Computed values

Task: estimate the SevenNet-0 (machine-learned potential) result for Al$_3$Ti$_4$ in Cmmm.
Answer: volume 16.7 Å³ per atom

Task: estimate the PET-OMAD-S (machine-learned potential) result for HgPd$_4$Sb$_3$Sr$_2$ in P$\bar{4}$m2.
Answer: volume 22.7 Å³ per atom

Q: What does DFT-PBEsol give for Rb3BAs2 in C2/c?
A: The volume is 33.6 Å³ per atom.
Measurements on Rb3BAs2 (C2/c) find a volume of 34.62 Å³/atom (diffraction).

Task: estimate the DFT (r2SCAN) result for AuCuNi$_2$ in I$\bar{4}$m2 (remark: doubtful).
Answer: volume 12.5 Å³ per atom

Q: What does DFT-PBEsol give for Lu$_3$S$_4$Te$_2$Y in C2 (remark: doubtful: it relaxed to a cell whose proportions differ from the given one's by over 8%)?
A: The volume is 27.7 Å³ per atom.

Q: What does PET-OMat-S (machine-learned potential) give for Cs$_2$LiSb in Cmcm?
A: The volume is 44.8 Å³ per atom.

Q: What does optB88-vdW give for HfSe2 in C2/m?
A: The volume is 25.8 Å³ per atom.

Q: What does DFT-PBEsol give for Ga$_2$LaSi$_2$ in P$\bar{3}$m1?
A: The volume is 21.2 Å³ per atom.

Task: estimate the r2SCAN+rVV10 result for Ag2MoTe4 in P-42m.
Answer: volume 31.8 Å³ per atom

Task: estimate the PET-OMat-S (machine-learned potential) result for Rb2CaSn2Se4 in C2/m.
Answer: volume 33.4 Å³ per atom

Task: estimate the DFT-PBEsol result for CaSr$_2$ in I4/mmm.
Answer: volume 47.9 Å³ per atom

Q: What does DFT-PBEsol give for ordered In$_{0.5}$Ga$_{1.5}$SbBi in C2?
A: The volume is 31.4 Å³ per atom.

Q: What does r2SCAN+D3(BJ) give for OSSb$_2$Se in C2/m?
A: The volume is 22.7 Å³ per atom.

Task: estimate the PET-MAD-S 1.6 (machine-learned potential) result for Sc$_2$TiZn$_3$ in P4/mmm.
Answer: volume 17.5 Å³ per atom

Q: What does DFT-PBEsol give for Y2ScGa6 in P6/mmm?
A: The volume is 19.1 Å³ per atom.

Task: estimate the PET-MAD-S 1.6 (machine-learned potential) result for LuAlC in P21/m.
Answer: volume 15.2 Å³ per atom

Task: estimate the HISS result for Cu$_3$FeSb$_4$Te$_4$ in Pm (remark: not the ground state).
Answer: volume 28.8 Å³ per atom

Q: What does DFT (r2SCAN) give for CuFe$_2$Rh$_3$ in P$\bar{3}$m1?
A: The volume is 13.2 Å³ per atom.

Task: estimate the DFT-PBEsol result for Ba$_3$P$_2$S$_8$ in P$\bar{3}$m1.
Answer: volume 24.8 Å³ per atom

Task: estimate the DFT-PBEsol result for ordered Ba$_{1.5}$Sr$_{0.5}$CuSi$_2$O$_7$ in Cm.
Answer: volume 14.7 Å³ per atom

Task: estimate the hybrid DFT (HSE06) result for Ba$_6$MgO$_2$Pb in Fm$\bar{3}$m.
Answer: volume 34.0 Å³ per atom

Task: estimate the DFT (r2SCAN) result for Ti8ZnSb2 in C2/m.
Answer: volume 17.6 Å³ per atom

Task: estimate the vdW-DF-cx result for O$_6$ScSr$_2$Ti in Fm$\bar{3}$m.
Answer: volume 12.8 Å³ per atom

Task: estimate the DFT-PBEsol result for GeCr2VS6 in R3.
Answer: volume 16.9 Å³ per atom

Task: estimate the PET-OMat-S+D3(BJ) (machine-learned potential) result for ClErS in Pmmn.
Answer: volume 25.7 Å³ per atom

Q: What does hybrid DFT (HSE06) give for CaRbSb in P4/nmm?
A: The volume is 41.3 Å³ per atom.

Q: What does HSE06+D3 give for HfSe$_6$Sn$_2$ in P$\bar{3}$1m?
A: The volume is 26.8 Å³ per atom.

Q: What does DFT-PBEsol give for Ge$_6$Ta$_2$Ti in C222?
A: The volume is 15.7 Å³ per atom.

Q: What does DFT (LDA) give for Al$_3$Cu$_2$Sr$_4$ in C2/m?
A: The volume is 25.8 Å³ per atom.

Q: What does PET-OMAD-S (machine-learned potential) give for W5RuPt4 in P4/mmm?
A: The volume is 15.0 Å³ per atom.

Q: What does PET-OMat-S (machine-learned potential) give for DyGaPt in Pnma?
A: The volume is 19.7 Å³ per atom.

Q: What does DFT-PBEsol give for CdZnGe2As4 in I-4?
A: The volume is 23.7 Å³ per atom.